Calculated properties

B19 PtV, ε_[010] = +0.8%, uniaxial by r²SCAN+SOC -> atomic volume 14.0 A^3/atom; vs experimental value: unstrained PtV (P4/mmm): volume 14.08 Å³/atom (diffraction)
tetragonal Au2Mg2Ba (space group I4/mmm, tetragonal) by HSE12s -> atomic volume 25.8 A^3/atom
rhombohedral BiYCd2O6 (space group R3, rhombohedral) by vdW-DF3-opt2 -> mh* (harmonic average over directions) 3.342 m_0
orthorhombic CGe7 (space group Pmm2, orthorhombic) by GGA-PBEsol -> E_form 0.26 eV per atom